Calculated properties

According to evGW@r2SCAN, SnTeS4 (space group P2/m) (+3% shear strain between [100] and [010]) has a computed band-gap energy of 1.45 eV.

According to DFT (PBEsol), ordered Cs₀.₅Rb₀.₅CdSb₀.₅P₀.₅ (space group P3̄m1, #164) (constrained to the CsRbZn₂SbP lattice) has a bulk elastic modulus of 40 GPa.

According to hybrid DFT (HSE06), orthorhombic inverse perovskite Ca₃SiO (space group Pnma, #62) (at 3 GPa) has a computed band-gap energy of 0.54 eV. Experiment gives Ca3SiO (Pnma) at ambient pressure a band gap of 0.87 eV (powder, diffuse reflectance).

According to hybrid DFT (HSE06), Cs₂AgSnBr₅Cl (space group I4mm, #107) has a heat of formation of -1.28 eV/atom.

At the MGGAC level, LiYO₂ (space group P4/nmm, #129) (constrained to the LiBiO₂ lattice) (remark: doubtful) shows an orientationally averaged effective hole mass (harmonic average) of 3.237 m₀.

At the MS0 level, Pd₅ZnBi (space group P4/mmm, #123) shows a near-Fermi-level density of states (DOS, window half-width ≈ 0.2 eV) of 0.542 states/eV per atom.

At the DFT (PBEsol) level, PbTe (space group P6₃mc, #186) (constrained to the HgTe lattice) (remark: doubtful: the gap is so narrow that the bands may be inverted) shows an electron effective mass of 0.44 m₀. When unstrained PbTe (halite, Fm-3m) is measured, the electron mass is 0.21 m_e (density-of-states).

At the MVS level, HfPdAgAl (space group P-42m) shows a near-Fermi-level density of states (DOS, window half-width ≈ 0.4 eV) of 0.365 states/eV per atom.

At the DFT (PBEsol) level, Fe₄CoNi₁₅ (space group P4/mmm, #123) (at 3 GPa) shows a magnetic moment per atom of 1.12 μ_B/atom.

According to PBEsol+U, GdSn (space group Pm3̄m, #221) (constrained to the LaSn lattice) (remark: doubtful) has a near-Fermi-level density of states (DOS, window half-width ≈ 0.2 eV) of 1.228 states/eV per atom.

At the PET-OMAD-S (machine-learned potential) level, CaAuAs (space group P6̄2m, #189) shows a heat of formation of -0.84 eV/atom.

According to DFT-LDA, MgRuCuZn (space group Pmmm, #47) has a near-Fermi-level density of states (DOS, window half-width ≈ 0.2 eV) of 0.426 states/eV per atom and a mean Fermi velocity ⟨v_F⟩ of 4.304 10⁵ m/s.